Simulation summary

## Zr2TaNbN4 (Pmm2), -1% biaxial strain in the (001) plane
r2SCAN results
electronic DOS in a window of about ±0.2 eV centered on the Fermi energy: 0.302 states/eV per atom
ΔE vs. the undeformed cell: 4.736 meV/atom
avg. in-plane stress (+ = tension): -6.581 GPa

## Hf3S3Te2Se (P31m), +2% uniaxial strain along [11-20]
rev-vdW-DF2 results
computed E_gap: 0.00 eV

## cubic CsKO (F-43m, No. 216)
PBE results
effective mass of electrons: 0.36 m_e

## rhombohedral HfSi7C8 (R3m, No. 160)
MACE-MPA-0 (machine-learned potential) results
volume per atom: 11.2 Å³/atom

## orthorhombic Al2GaAs3 (Imm2, No. 44)
vdW-DF2 results
remark: doubtful: it includes the strain energy of another functional's geometry
E_f: -0.52 eV per atom

## CuAu-ordered GaAlN2 (P-4m2)
LDA results
effective mass of electrons: 0.27 m_e

## ZnH2O2, atomically thin sheet
r2SCAN results
IP: 4.03 eV

## B4 MgO, -1% biaxial strain in the (10-10) plane
r2SCAN+D3(BJ) results
volume per atom: 11.4 Å³/atom
experiment: unstrained MgO (Fm-3m): volume = 9.34 Å³/atom (diffraction)

## trigonal Al3SbAs2 (P3m1, No. 156), -3% biaxial strain in the (0001) plane
PBE results
hole effective mass (harmonic mean over directions): 0.231 m_e
ΔE vs. the undeformed cell: 20.41 meV/atom
avg. in-plane stress (+ = tension): -4.397 GPa

## tetragonal TaVTe8 (P422, No. 89)
SCAN results
magnetic moment: 0.10 μB per atom

## tetragonal HfZrGe2O8 (I-4, No. 82), +0.75% biaxial strain in the (100) plane
PBEsol results
remark: doubtful
hole effective mass (harmonic mean over directions): 1.331 m_e

## trigonal AlBN2 (P3m1, No. 156), at 4.5 GPa
PBE+D3(BJ) results
cell length a: 2.673 angstrom
cell parameter along the c axis: 19.40 angstrom
density ρ: 2.731 g/cm³
mean nearest-neighbour distance: 1.681 angstrom
shortest bond length from B to its first coordination sphere: 1.543 angstrom
first-shell B bond distance (max.): 1.584 angstrom

## Bi-I, +4.5% shear strain between [1-100] and [0001]
revPBE+D3(BJ) results
remark: doubtful: the k-mesh, or the interpolation on it, may be too coarse
electronic DOS in a window of about ±0.2 eV centered on the Fermi energy: 0.073 states/eV per atom

## orthorhombic BaCrSTe (Pmm2, No. 25)
PET-OMat-S (machine-learned potential) results
lowest q = 0 optical phonon frequency ν_opt (minus sign if imaginary): -75.82 cm^-1

## rocksalt MgSe (Fm-3m, No. 225)
PBEsol results
remark: without LO-TO splitting
top zone-centre optical mode: 191 cm^-1

## trigonal Rh3Si2 (P-3m1, No. 164)
MACE-MPA-0 (machine-learned potential) results
remark: without LO-TO splitting
top zone-centre optical mode: 339 cm^-1

## ZrNb7N8 (Cmmm)
PET-OMAD-S (machine-learned potential) results
E_f: -1.28 eV per atom

## rhombohedral AgAlOSe (R3m, No. 160)
MACE-MPA-0 (machine-learned potential) results
remark: doubtful: it includes the strain energy of another functional's geometry
E_f: -1.12 eV per atom

## hexagonal Co2Ni2SiGe (P-6m2, No. 187)
LDA results
magnetic moment: 0.00 μB per atom

## NbVZn6 (P4/mmm), +3% biaxial strain in the (001) plane
SevenNet-0 (machine-learned potential) results
ΔE vs. the undeformed cell: 8.525 meV/atom
avg. in-plane stress (+ = tension): 2.830 GPa

## hexagonal Mg2InAlO5 (P6_3/mmc, No. 194)
r2SCAN results
effective mass of electrons: 0.35 m_e

## hexagonal Ti2WMoTe8 (P-6m2, No. 187)
rev-vdW-DF2 results
cell length a: 3.637 angstrom
cell parameter along the c axis: 27.58 angstrom
density ρ: 7.337 g/cm³
mean nearest-neighbour distance: 2.762 angstrom
shortest bond length from Ti to its first coordination sphere: 2.767 angstrom
first-shell Ti bond distance (max.): 2.768 angstrom

## orthorhombic HfZrO4 (Pmmn, No. 59), -1% uniaxial strain along [100]
LDA results
effective mass of electrons: 0.85 m_e

## CuPt-ordered Ga2PAs
GFN1-xTB (tight binding) results
remark: without LO-TO splitting
top zone-centre optical mode: 304 cm^-1

## GaS, sheet, -3% biaxial strain in its plane
PBEsol results
thickness t measured between outermost atomic centres: 4.704 angstrom
first-shell Ga bond distance (max.): 2.431 angstrom

## Nb4AlC3 MAX phase
PBE results
E_f: -0.64 eV per atom

## β-Si3N4, -3% uniaxial strain along [1-100]
PBE0@PBE results
computed E_gap: 6.24 eV
experiment: unstrained Si3N4 (amorphous): band gap = 5.0 eV (298 K)

## B2NP (P3m1)
LDA results
lowest q = 0 optical phonon frequency ν_opt (minus sign if imaginary): 271.0 cm^-1

## monoclinic ScYN2 (C2/m, No. 12)
LDA results
avg. NN distance at the Y site (6 neighbors): 2.354 angstrom

## rhombohedral BiSb3SeTe5 (R3m, No. 160), +0.75% shear strain between [100] and [010]
LDA results
remark: doubtful: the gap is so narrow that the bands may be crossed or inverted
computed E_gap: 0.06 eV

## tetragonal BaMnSb2 (I4/mmm, No. 139), -1.5% uniaxial strain along [110]
PBEsol results
largest on-site spin moment: 3.599 μB
ΔE vs. the undeformed cell: 1.484 meV/atom
uniaxial stress (tension positive): -1.067 GPa
experiment: BaMnSb2 (I4/mmm): ordered moment = 3.95 μB (for Mn, at 4 K, by neutron diffraction, on a single crystal)

## orthorhombic Mg2Zn3O5 (Imm2, No. 44), -2.25% biaxial strain in the (001) plane
HSE06@PBE results
computed direct band gap: 3.380 eV
experiment: Zn0.6Mg0.4O (alloy, wurtzite, P63mc): optical gap = 4.35 eV (film, 298 K, direct-gap plot, excitonic edge, barrier layer, optical transmittance)